Calculated properties

Ni3Si (Pm-3m); BEEF-vdW; density 7.76 g/cc; D(E_F) 0.52 per eV per atom [measured: density = 7.87 g/cm³]
YThW2N6 (Imm2); r2SCAN; G 124 GPa; modulus of elasticity in tension 324 GPa
LiScNi₆C₂ (Fm3̄m, No. 225); PBE; spontaneous magnetization 0.07 T; abs(P(E_F)) 49 %; energy of the lowest non-ferromagnetic order relative to the ferromagnetic state 1 meV per magnetic atom
Tl₄HgTe₃ (I4/mcm, No. 140); r2SCAN+rVV10; density 9.54 g/cc; energy relative to the most stable decomposition products 29 meV atom⁻¹; atomization energy per atom 2.48 eV atom⁻¹; D(E_F) 0.25 per eV per atom
Ba₃Ac₂Si₃ (P6₃/mcm, No. 193); the learned potential PET-MAD, at its own relaxed structure and not DFT's; equilibrium volume predicted by a machine-learned interatomic potential 35.97 Å3/atom; MLIP formation energy (MLIP-relaxed structures) -0.395 eV atom⁻¹; ΔE_MLIP vs. competing phases (all phases MLIP-relaxed) 129 meV atom⁻¹
AcCuCl₄ (P6̄, No. 174); r2SCAN+rVV10; magnetization M 0.00 μ_B/atom
EuPtSi₃ (I4mm, No. 107); PBE; largest local moment 6.66 Bohr magnetons; spontaneous magnetization 0.00 T; abs(P(E_F)) 0.0 %; energy of the lowest non-ferromagnetic order relative to the ferromagnetic state -2 meV per magnetic atom [measured: saturation moment per atom = 1.36 μB (tetragonal BaNiSn3-type, single crystal, in a saturating field, 2 K, magnetization)]
CaMg5As4 (P-3m1); r2SCAN+rVV10; formation energy from the elements -0.95 eV atom⁻¹
RbP₂N₃F₂ (P31m, No. 157); r2SCAN; G 34 GPa; modulus of elasticity in tension 79 GPa
Fr₂CsTe₂ (Pnma, No. 62); r2SCAN+rVV10; magnetization M 0.00 μ_B/atom
VRe₂ (I4/mmm, No. 139); PBE; magnetization M 0.00 μ_B/atom
BiCoO₃ (I4/m, No. 87); r2SCAN; volume per atom 12.6 Å3/atom